Compound & Space group & System & Functional & V/N [Å^3/atom] & experiment \\
\hline
TiPtSi4 & R-3m & - & PET-OMat-S (machine-learned potential) & 16.2 & - \\
ZnMgO2 & R-3m & (0001)-plane biaxial strain: +2.25% & SevenNet-l3i5 (machine-learned potential) & 10.2 & - \\
Cu3In4 & I4/mmm & +3% biaxial strain in the (100) plane & r2SCAN & 19.8 & - \\
TiRuNi2Si8 & P2/m & - & PET-OMat-S (machine-learned potential) & 14.6 & - \\
InLi3 & I4/mmm & - & PBE & 19.0 & - \\
GeZnSSe & P-6m2 & at 6 GPa & rev-vdW-DF2 & 22.5 & - \\
bismuth antimonide (BiSb) & P2/c & (001)-plane biaxial strain: -0.5% & AM05 & 33.2 & - \\
CoRuSi4 & R-3m & - & MACE-MPA-0 (machine-learned potential) & 14.0 & - \\
CoRu5 & P-3m1 & (0001)-plane biaxial strain: +1.5% & PBE & 13.6 & - \\
Al2RhCo & P4/mmm & - & PET-OMat-S (machine-learned potential) & 12.6 & - \\
La2I3Br3 & P-6 & - & PET-MAD-S 1.6 (machine-learned potential) & 35.3 & - \\
TaO2Br & P4/mmm & - & PBE & 20.1 & - \\
CsCl-type lithium auride & - & - & PET-MAD-S 1.6 (machine-learned potential) & 15.0 & - \\
AuNa3O2 & R-3c & - & PBE & 16.7 & AuNa3O2 (P42/mnm): volume = 17.97 Å³/atom (diffraction) \\
rock-salt lanthanum nitride & Fm-3m & - & LDA & 18.0 & volume = 18.50 Å³/atom (diffraction) \\
BiSbSe2Te & R3m & - & PBE+D3(BJ) & 28.9 & - \\